Calculated properties

HSE06 run on LaCo2Ge2 [I4/mmm] (remark: doubtful: it includes the strain energy of another functional's geometry) finished: E_f = -0.42 eV/atom
PBEsol run on Hf₂MoCu [Fm-3m] finished: E_f = -0.11 eV/atom
PBEsol run on Au₃Sn [Pmmn] finished: E_f = -0.08 eV/atom
MACE-MPA-0 (machine-learned potential) run on MoAu₄ [R-3m] finished: E_f = 0.15 eV/atom
optB86b-vdW run on AlAgCu₂ [P4mm] finished: E_f = -0.07 eV/atom
PBEsol run on CaMg2BiAs [P3m1] finished: E_f = -0.72 eV/atom
PBEsol run on BiSb₅O₈S [P1] finished: E_f = -1.18 eV/atom
optB86b-vdW run on MgAlInSe₄ [Imma] finished: E_f = -0.84 eV/atom
TM run on W5Fe [P4/mmm] finished: E_f = 0.09 eV/atom
r2SCAN run on Nb₂Ru₃Co [R-3m] finished: E_f = -0.05 eV/atom
PET-OMAD-S (machine-learned potential) run on CdAlAsS [R3m] finished: E_f = -0.57 eV/atom
LDA run on Fe3RuAl8 [Immm] finished: E_f = -0.48 eV/atom
r2SCAN run on CaMg₂P₂O₈ [R-3] finished: E_f = -2.88 eV/atom
RPA@r²SCAN run on Hf2PtSe6 [R-3] finished: E_f = -1.06 eV/atom
PBEsol run on Ba₄ZnAl [P4/mmm] finished: E_f = -0.11 eV/atom
SevenNet-l3i5 (machine-learned potential) run on SrAg₄ [I4/mmm] finished: E_f = -0.19 eV/atom
PET-OMAD-S (machine-learned potential) run on MoAuAl [I4mm] finished: E_f = -0.08 eV/atom
r2SCAN run on RbK3Na2Sb2 [P3m1] finished: E_f = -0.58 eV/atom
r²SCAN+D4 run on LuLiSSe [R-3m] finished: E_f = -1.92 eV/atom
r²SCAN+SOC run on CaMg₂Au₃ [P4/mmm] finished: E_f = -0.68 eV/atom
r2SCAN run on ordered Sr₂Se₀.₅S₂.₅ [Cm] finished: E_f = -1.84 eV/atom
r2SCAN run on BaLaV₂O₅ [P4/mmm] finished: E_f = -2.94 eV/atom
SCAN run on WSe₂ [P4₂/mnm] (remark: doubtful: it includes the strain energy of another functional's geometry) finished: E_f = 0.00 eV/atom [measured: WSe2 (P63/mmc): formation enthalpy -190 kJ/mol (at 298 K)]
r2SCAN run on LaScAuSi₂ [I-4m2] finished: E_f = -0.83 eV/atom
LDA run on CuHfP₂ [P4/nmm] finished: E_f = -0.80 eV/atom
optB88-vdW run on beta-CuAlO₂ (remark: doubtful: it includes the strain energy of another functional's geometry) finished: E_f = -2.18 eV/atom
LDA run on CaTlInBr₃Cl [Cm] (remark: doubtful: it includes the strain energy of another functional's geometry) finished: E_f = -1.51 eV/atom
r2SCAN run on NaAg₃HfS₄ [P-43m] finished: E_f = -0.90 eV/atom
PBEsol run on DyNi₄Sn [Cmmm] finished: E_f = -0.40 eV/atom
HSE06 run on La₂AgAu [Amm2] (remark: doubtful: it includes the strain energy of another functional's geometry) finished: E_f = -0.55 eV/atom
rev-vdW-DF2 run on WMo₂Pt [P4/mmm] finished: E_f = -0.08 eV/atom
HSE06 run on ZrTa₃C₄ [Pm-3m] finished: E_f = -0.81 eV/atom